compound  space group  system  experiment  theory  remark  highest optical phonon frequency at Γ [cm-1]
InBN<sub>2</sub>  #156  -  -  DFT-PBEsol  without LO-TO splitting  1135
rhombohedral AlInGa2O6  R3  -  -  MACE-MPA-0 (machine-learned potential)  without LO-TO splitting  647
germanium monoselenide (GeSe)  -  2D sheet  -  DFT-PBE  without LO-TO splitting  232
pyrargyrite silver orthothioantimonite  -  at a pressure of 2 GPa  Ag3SbS3 (R3c) at ambient pressure: highest zone-centre phonon = 322 cm⁻¹ (powder, 77 K, infrared absorption)  DFT-PBE  without LO-TO splitting  322
Cd2HgS2Se  P3m1  -  -  PET-OMAD-S (machine-learned potential)  without LO-TO splitting  283
Ge3Si  P63mc  -1.6% biaxial strain in the (0001) plane  -  MACE-MPA-0 (machine-learned potential)  without LO-TO splitting  352
Sn<sub>2</sub>Ge<sub>3</sub>Si<sub>3</sub>  #156  at a pressure of 2 GPa  -  GFN1-xTB (tight binding)  without LO-TO splitting  444
GeSSe  #156  -  -  DFT (LDA)  without LO-TO splitting  346
LaSc  P4/mmm  +1% biaxial strain in the (001) plane  -  PET-OMat-S (machine-learned potential)  without LO-TO splitting  155
calcium metal (Ca)  #194  -  -  DFT-PBEsol  without LO-TO splitting  155
TiNbAlC  #187  +1% strain applied along the [0001] axis  -  DFT-PBEsol  without LO-TO splitting  658
AgCu3O2  R-3m  -  -  DFT-PBE  without LO-TO splitting  601